Calculated properties

formula & space group & case & method & remark & result & measured \\
\hline
orthorhombic AlGa6AsSb6 & Imm2 & - & PBEsol & - & calculated electronic band gap 0.15 eV & - \\
monoclinic intermetallic Co2NiAg & P2_1/m & - & BEEF-vdW & - & net spin moment 0.96 μ_B/atom & - \\
HfPd8 & I4/mmm & +3% uniaxial strain along [001], other dimensions held & r²SCAN+SOC & - & electronic DOS in a window of about ±0.2 eV centered on the Fermi energy 0.919 states/eV per atom; strain energy E_s 9.247 meV/atom; uniaxial stress (tension positive) 6.046 GPa & - \\
tetragonal manganese boride Mn2B & I4/mcm & - & LDA & - & electronic DOS in a window of about ±0.2 eV centered on the Fermi energy 0.799 states/eV per atom & - \\
Ba3SrNb2O9 & P-3m1 & +2.25% shear strain between [0001] and [11-20] & r2SCAN & doubtful & hole effective mass m_h* harmonically averaged over directions 1.905 m_0 & - \\
Hf3S4SeTe & P3m1 & - & LAK & - & electronic DOS in a window of about ±0.2 eV centered on the Fermi energy 0.189 states/eV per atom & - \\
CoPd7 & I4/mmm & - & EAM (force field) & without LO-TO splitting & highest phonon wavenumber at q = 0 (without LO–TO splitting) 225 1/cm & - \\
V2CrS4Se2 & P3m1 & - & r²SCAN-L & doubtful: it includes the strain energy of another functional's geometry & enthalpy of formation -0.83 eV/atom & - \\
Nb3VSe8 & P-6m2 & - & rVV10 & - & bulk modulus B_0 45 GPa & - \\
TaWIr3Co3 & Amm2 & - & PBEsol+DMFT & - & largest long-lived d-shell local moment in the paramagnetic state 0.312 μB; largest unscreened (instantaneous) d-shell local moment 1.493 μB; mass enhancement factor 1.466 & - \\
monoclinic Lu2OS2 & P2_1/c & at 5 GPa & r2SCAN & - & average volume per atom 17.4 Å3/atom & - \\
Sc6In2CN & P4/mmm & +0.75% shear strain between [110] and [001] & r2SCAN & - & mean nearest-neighbour (NN) spacing 2.432 angstrom; distance from carbon to the closest atom in its first coordination shell 2.253 angstrom; longest C–X distance (X = first-shell neighbor) 2.265 angstrom & - \\
MnGe & Pm-3m & - & HSE06 & - & calculated electronic band gap 0.00 eV & MnGe (P213): band gap 0 eV (a metal, no gap) \\
Mg6Zn3HgS2Te8 & Cm & +1% biaxial strain in the (100) plane & HSE06 & - & calculated electronic band gap 1.41 eV & - \\
cubic intermetallic TiGa7 & Fm-3m & under biaxial strain of +0.5% in the (001) plane & LDA & - & electronic DOS in a window of about ±0.2 eV centered on the Fermi energy 0.543 states/eV per atom & - \\
orthorhombic intermetallic MoNiAg2Al6 & Amm2 & -3% [100] uniaxial strain & MS-PBEl & - & electronic DOS in a window of about ±0.2 eV centered on the Fermi energy 0.338 states/eV per atom & - \\
tetragonal ordered In0.2Al0.8As0.8Sb0.2 & I-4m2 & - & PET-OMat-S (machine-learned potential) & - & average volume per atom 25.9 Å3/atom & - \\
tetragonal silver tin bismuth antimonide Ag12Sn2BiSb & I4/mmm & - & r2SCAN & - & electronic DOS in a window of about ±0.4 eV centered on the Fermi energy 0.275 states/eV per atom & - \\
Cs2HfBr5I & I4mm & -1% biaxial strain in the (110) plane & MACE-MPA-0+D3(BJ) (machine-learned potential) & - & strain energy E_s 0.601 meV/atom; mean in-plane normal stress in the tension-positive convention -0.261 GPa & - \\
rhombohedral copper indium tin oxide CuInSn2O6 & R3 & -2% [11-20] uniaxial strain & r2SCAN & - & average volume per atom 12.4 Å3/atom & - \\
monoclinic ruthenium bismuth oxide RuBi2O6 & C2/m & - & r2SCAN & - & distance from bismuth to the closest atom in its first coordination shell 2.295 angstrom; longest Bi–X distance (X = first-shell neighbor) 2.672 angstrom & - \\
TiSe5 & Cmcm & - & PET-MAD-S 1.6+D3(BJ) (machine-learned potential) & - & average volume per atom 24.2 Å3/atom & - \\
orthorhombic ordered IrRh2Al1.5Ga1.5 & Pmmm & +2.4% [100] uniaxial strain & r2SCAN & doubtful: the average over energy may be far from the value at the Fermi level itself, and can even change the other way & electronic DOS in a window of about ±0.4 eV centered on the Fermi energy 0.314 states/eV per atom & - \\
monoclinic gadolinium carbide GdC2 & C2/m & - & PET-OMat-S (machine-learned potential) & - & average volume per atom 13.8 Å3/atom & - \\